Calculated properties

1. 1T-vanadium ditelluride (P-3m1), nanosheet, 2 layers thick: PBE+D3(BJ) net magnetization 0.22 μ_B/atom
2. ordered LiFeP0.25As0.75 (Amm2): SevenNet-l3i5 (machine-learned potential) formation energy -0.53 eV atom⁻¹
3. (001)-oriented beta-TaNO surface, 5.2 Å thin film: HSE06@PBE calculated minimum direct band gap 3.119 eV; vs measured: bulk TaNO (P21/c): smallest direct gap = 2.67 eV (powder, optical)
4. scandium phosphate (ScPO4) (I-4): DFT-PBE V/N 22.2 Å^3/atom; vs measured: ScPO4 (I41/amd): volume = 10.50 Å³/atom (diffraction)
5. (10-10)-oriented CoPd surface (R-3m), 6.2 Å thin film: DFT-PBE near-Fermi-level density of states (DOS, window half-width ≈ 0.2 eV) 1.242 states/eV per atom, DOS spin polarization near E_F -76.48 %, maximum atom-resolved spin moment 1.985 Bohr magnetons
6. rock-salt RbF (Fm-3m): DFT-PBEsol (remark: doubtful) directionally averaged hole effective mass (harmonic mean) 2.733 m₀
7. (110)-oriented Na2CdPb surface (F-43m), 10.6 Å thin film: DFT-r2SCAN (remark: doubtful: it includes the strain energy of another functional's geometry) surface energy 0.39 J m-2
8. Hf3TaC4 (R-3m), substitutional chlorine on the carbon site (next to 6 Hf), 1 in every 16 substituted: SCAN near-Fermi-level density of states (DOS, window half-width ≈ 0.4 eV) 0.230 states/eV per atom